Calculated properties

crystal & space group & system & theory & remark & K0 [GPa] & observed \\
\hline
cubic sodium tetraselenophosphate & I4̄3m & - & r2SCAN meta-GGA & - & 23 & - \\
Pd₃Au₅ & I4/mmm & - & PET-OMat-S (machine-learned potential) & - & 148 & - \\
cubic Laves phase CaPt₂ & - & - & DFT (PBE) & - & 134 & - \\
Sb₅AlP₆ & Pm & - & PET-OMat-S (machine-learned potential) & - & 29 & - \\
SbAlNP & P3m1 & - & PET-OMat-S (machine-learned potential) & - & 74 & - \\
TiNiGe half-Heusler & - & - & DFT (PBE) & - & 145 & - \\
MoSeTe & P6̄m2 & - & PBE+D3(BJ) & - & 53 & - \\
PtPdNi₂ & I4/mmm & - & SevenNet-0 (machine-learned potential) & - & 210 & - \\
dimagnesium carbide (Mg₂C) & Fm3̄m & - & PET-MAD-S 1.6 (machine-learned potential) & - & 91 & bulk modulus 87 GPa (cubic) \\
TaMoO4 & Cmmm & - & MACE-MPA-0 (machine-learned potential) & - & 218 & - \\
NbNi2Zn & P4/mmm & - & PET-OMat-S (machine-learned potential) & - & 166 & - \\
Ba₂ZrNbO₆ & Fm3̄m & - & DFT (PBEsol) & - & 174 & - \\
ordered Ta₀.₅Nb₀.₅Co₂ & F4̄3m & - & PET-OMat-S (machine-learned potential) & - & 209 & - \\
face-centered cubic cadmium & - & - & AM05 & - & 65 & Cd (P63/mmc): bulk modulus 46.7 GPa (300 K) \\
BaSrNiAsO6 & P4/nmm & - & PET-OMat-S (machine-learned potential) & - & 119 & - \\
MnFeNiAl & F-43m & - & MACE-MPA-0 (machine-learned potential) & - & 157 & - \\
Ag3Cu3Sn2 & Amm2 & - & SevenNet-0 (machine-learned potential) & - & 91 & - \\
ordered TiSi₀.₆₂₅Ge₀.₃₇₅ & P2/m & - & DFT (PBEsol) & - & 136 & - \\
magnesium metasilicate (MgSiO₃) & R32 & - & DFT (PBE) & - & 203 & MgSiO3 (akimotoite): bulk modulus 212 GPa (adiabatic) \\
CrNbS₄ & P6̄m2 & - & rVV10 & doubtful & 53 & - \\
cubic cesium lead bromide & Pm3̄m & pressure: 2 GPa & PET-MAD-S 1.6+D3(BJ) (machine-learned potential) & - & 29 & CsPbBr3 (orthorhombic perovskite, Pnma): bulk modulus 17.5 GPa (300 K, high-pressure synchrotron powder XRD) \\
ordered KPbP₀.₅Sb₀.₅ & P3m1 & with the lattice vectors of K₂Sn₂PSb & PET-MAD-S 1.6 (machine-learned potential) & - & 30 & - \\
stishovite (SiO2) & P42/mnm & - & rigid-ion Morse (force field) & - & 297 & bulk modulus 316 GPa (stishovite) \\
ScInN2 & P3m1 & - & DFT (PBEsol) & - & 139 & - \\
InGaAlSb₃ & Cm & - & MACE-MPA-0 (machine-learned potential) & - & 47 & - \\
AlSb & F-43m & - & PW91 & - & 50 & bulk modulus 59.3 GPa (single crystal, 300 K) \\
wurtzite magnesium sulfide & P6₃mc & - & PET-OMAD-S (machine-learned potential) & - & 55 & MgS (Fm-3m): bulk modulus 78.9 GPa \\
GaAlNSb & Pmm2 & - & PET-OMAD-S (machine-learned potential) & - & 76 & - \\
TiWAl₂Ni₂ & Imm2 & - & MACE-MPA-0 (machine-learned potential) & - & 204 & - \\
ordered Sn₀.₅Ge₀.₅S & P4/mmm & - & DFT-LDA & - & 67 & - \\
CuZn₄O₅ & Imm2 & - & MACE-MPA-0 (machine-learned potential) & - & 123 & - \\
ScGaO₃ & R32 & - & r2SCAN meta-GGA & - & 209 & - \\